DFT results

1. YMgGa (P-62m): r²SCAN volume per atom 22.5 Å³/atom [experimental value: volume 22.47 Å³/atom (293 K, diffraction)]
2. potassium nickel chromium oxide KNi2CrO6 (P-31m, no. 162): r2SCAN+rVV10 (remark: the magnetic order is undecided) largest atom-resolved magnetic moment 2.14 Bohr magnetons, spontaneous magnetization 0.27 T, energy advantage of parallel spin alignment over the best alternative arrangement 0.0 meV per magnetic atom
3. LiBeP (P4/nmm): r2SCAN+rVV10 ΔHf -0.66 eV atom⁻¹
4. KIF6 (F-43m): PBE0 calculated direct band gap 6.11 eV, density 2.65 g cm⁻³, energy relative to the most stable decomposition products 88 meV/atom
5. NaHgOBr (Pmma): GGA-PBE volume per atom 24.9 Å³/atom
6. Ga11Hg7Ge7P25 (P1, no. 1): r²SCAN magnetic moment 0.00 μB per atom
7. bismuth mercury fluoride BiHgF5 (P3m1, no. 156): r²SCAN volume per atom 14.5 Å³/atom
8. LaRhIn2 intermetallic (Cmcm, no. 63): r²SCAN density 8.43 g cm⁻³, energy relative to the most stable decomposition products -47 meV/atom, cohesive energy Ec 4.31 eV atom⁻¹, D(EF) 0.40 per eV per atom